First-principles data

PBE+D3(BJ) predicts that Cs3Cl2Br in P-6m2, hexagonal has a C13 of 10.28 GPa, a C33 of 29.74 GPa and a C44 of 8.65 GPa.
PBE gives Cs2RbI3 in I4/mmm a C13 of 2.87 GPa, a C33 of 19.91 GPa and a C44 of 2.54 GPa.
PBEsol gives HgBe3S2Se2 in P3m1 a C13 of 41.90 GPa, a C33 of 182.9 GPa, a C44 of 35.05 GPa, a νH of 0.273, a speed of sound (longitudinal, polycrystalline) of 4.971 km/s and a polycrystalline transverse sound velocity of 2.777 km/s.
In experiments on Cu (A1 (fcc), Fm-3m), the transverse speed of sound is 2320 m/s. In experiments on Cu (Fm-3m), the Poisson's ratio is 0.35 (annealed) and the longitudinal speed of sound is 5 km/s (298 K). PBE gives hcp Cu in P63/mmc a C13 of 85.67 GPa, a C33 of 246.5 GPa, a C44 of 41.91 GPa, a νH of 0.340, a speed of sound (longitudinal, polycrystalline) of 4.823 km/s and a polycrystalline transverse sound velocity of 2.375 km/s.
rev-vdW-DF2 gives WSSe in P3m1, trigonal (lattice fixed to that of GeSSe) a C13 of 6.28 GPa, a C33 of 27.54 GPa and a C44 of 17.02 GPa.
r2SCAN predicts that Pb2HfTiO6 in P4mm has a C13 of 87.71 GPa, a C33 of 120.8 GPa, a C44 of 34.23 GPa, a νH of 0.316, a speed of sound (longitudinal, polycrystalline) of 4.575 km/s and a polycrystalline transverse sound velocity of 2.374 km/s.
PBE gives HfZrGeO6 in P3m1 a C13 of 199.8 GPa, a C33 of 264.5 GPa, a C44 of 173.2 GPa, a νH of 0.353, a speed of sound (longitudinal, polycrystalline) of 6.472 km/s and a polycrystalline transverse sound velocity of 3.087 km/s.
LDA predicts that ZnGaAlSe4 in I-4 has a C13 of 37.06 GPa, a C33 of 75.32 GPa, a C44 of 39.75 GPa, a νH of 0.249, a speed of sound (longitudinal, polycrystalline) of 4.162 km/s and a polycrystalline transverse sound velocity of 2.406 km/s.
PBE predicts that ordered ZnSe0.5Te0.5 in P3m1, trigonal has a C13 of 26.69 GPa, a C33 of 99.26 GPa, a C44 of 20.02 GPa, a νH of 0.291, a speed of sound (longitudinal, polycrystalline) of 3.909 km/s and a polycrystalline transverse sound velocity of 2.124 km/s.
optB88-vdW predicts that LiAg2 in P-3m1, trigonal has a C13 of 31.98 GPa, a C33 of 97.00 GPa, a C44 of 16.70 GPa, a νH of 0.344, a speed of sound (longitudinal, polycrystalline) of 3.499 km/s and a polycrystalline transverse sound velocity of 1.708 km/s.
PBE+D3(BJ) predicts that InSbSe3 in R3m, rhombohedral has a C13 of 22.89 GPa, a C33 of 40.16 GPa, a C44 of 12.57 GPa and a νH of 0.303.
optB88-vdW gives TaTiC2 in P4/mmm, tetragonal a C13 of 125.4 GPa, a C33 of 628.3 GPa, a C44 of 191.0 GPa, a νH of 0.205, a speed of sound (longitudinal, polycrystalline) of 7.676 km/s and a polycrystalline transverse sound velocity of 4.673 km/s.
r2SCAN gives CSi3 in P3m1, trigonal a C13 of 67.93 GPa, a C33 of 345.9 GPa, a C44 of 78.17 GPa, a νH of 0.241, an estimated Vickers hardness (empirical correlation) of 11.31 GPa and a speed of sound (longitudinal, polycrystalline) of 8.993 km/s.
PBE predicts that ordered GaP0.6As0.4 in R3m, rhombohedral has a C13 of 31.08 GPa, a C33 of 149.9 GPa, a C44 of 41.38 GPa, a νH of 0.228, an estimated Vickers hardness (empirical correlation) of 7.033 GPa and a speed of sound (longitudinal, polycrystalline) of 5.438 km/s.
GFN1-xTB (tight binding) predicts that ordered Ge0.125Si0.875 in I-42m, tetragonal (lattice fixed to that of SnSi7) has a C13 of 43.65 GPa, a C33 of 108.8 GPa, a C44 of 53.23 GPa, a νH of 0.226, a speed of sound (longitudinal, polycrystalline) of 7.125 km/s and a polycrystalline transverse sound velocity of 4.240 km/s.
PBEsol gives RbBiO2 in R-3m, rhombohedral a C13 of 44.80 GPa, a C33 of 116.5 GPa, a C44 of 33.11 GPa, a νH of 0.281, a speed of sound (longitudinal, polycrystalline) of 4.111 km/s and a polycrystalline transverse sound velocity of 2.271 km/s.
LDA gives InBN2 in P-4m2, tetragonal a C13 of 162.2 GPa, a C33 of 448.7 GPa, a C44 of 128.3 GPa, a νH of 0.275, a speed of sound (longitudinal, polycrystalline) of 7.740 km/s and a polycrystalline transverse sound velocity of 4.312 km/s.
When unstrained TiO2 (P42/mnm) is measured, the C33 is 484 GPa (single crystal, 300 K) and the C44 is 123.8 GPa (single crystal, 300 K). When unstrained TiO2 (rutile, P42/mnm) is measured, the C13 is 147 GPa (single crystal), the Poisson's ratio is 0.27 (isotropic average), the longitudinal speed of sound is 9.21 km/s and the transverse speed of sound is 5.04 km/s. PBEsol predicts that titanium(IV) oxide (TiO2) in P4_2/mnm, tetragonal (lattice fixed to that of SnO2) has a C13 of 82.41 GPa, a C33 of 237.9 GPa, a C44 of 83.55 GPa, a νH of 0.172, a speed of sound (longitudinal, polycrystalline) of 7.160 km/s and a polycrystalline transverse sound velocity of 4.508 km/s.
PBEsol predicts that magnesium germanium nitride (MgGeN2) in R-3m, rhombohedral has a C13 of 53.73 GPa, a C33 of 433.2 GPa, a C44 of 131.2 GPa, a νH of 0.193, a speed of sound (longitudinal, polycrystalline) of 8.557 km/s and a polycrystalline transverse sound velocity of 5.280 km/s.
PBE gives TiSiC2 in P3m1, trigonal a C13 of 102.0 GPa, a C33 of 351.6 GPa, a C44 of 48.03 GPa, a νH of 0.303, a speed of sound (longitudinal, polycrystalline) of 9.104 km/s and a polycrystalline transverse sound velocity of 4.835 km/s.
rev-vdW-DF2 predicts that ReSSe in R3m, rhombohedral (lattice fixed to that of HfSSe) has a C13 of -4.60 GPa, a C33 of 1.79 GPa, a C44 of 9.89 GPa and a νH of 0.280.
PBEsol gives AgAl in R-3m a C13 of 69.49 GPa, a C33 of 206.4 GPa, a C44 of 32.48 GPa, a νH of 0.382, a speed of sound (longitudinal, polycrystalline) of 4.497 km/s and a polycrystalline transverse sound velocity of 1.966 km/s.
PBE gives ordered Cs0.5Li1.5S in P-3m1, trigonal a C13 of 4.95 GPa, a C33 of 8.94 GPa, a C44 of 3.92 GPa, a νH of 0.312, a speed of sound (longitudinal, polycrystalline) of 2.544 km/s and a polycrystalline transverse sound velocity of 1.330 km/s.
PBE gives CaPbF4 in P4/mmm a C13 of 47.75 GPa, a C33 of 134.0 GPa, a C44 of 22.56 GPa, a νH of 0.325, a speed of sound (longitudinal, polycrystalline) of 4.422 km/s and a polycrystalline transverse sound velocity of 2.251 km/s.